Simulation summary

PET-OMAD-S (machine-learned potential) run on TaCo2Al [P4/mmm] finished: volume = 12.5 Å³/atom
DFT (PBEsol) run on molybdenum phosphide MoP [P-6m2] finished: volume = 14.1 Å³/atom; vs experiment: volume = 14.35 Å³/atom (diffraction)
DFT (PBEsol) run on CoIr3Si4 [Pm] finished: volume = 13.3 Å³/atom
DFT (PBE) run on layered Cs3Sb2I9 finished: volume = 49.4 Å³/atom; vs experiment: volume = 45.73 Å³/atom (diffraction)
DFT (PBEsol) run on lead cadmium telluride PbCdTe2 [R-3m] finished: volume = 29.8 Å³/atom
MACE-MPA-0 (machine-learned potential) run on WTaSeTe3 [Pm] finished: volume = 26.5 Å³/atom
DFT (PBEsol) run on Ba2F2BrI [P4mm] finished: volume = 26.5 Å³/atom
PET-MAD-S 1.6 (machine-learned potential) run on platinum palladium silicide PtPdSi2 [Pmc2_1] finished: volume = 14.9 Å³/atom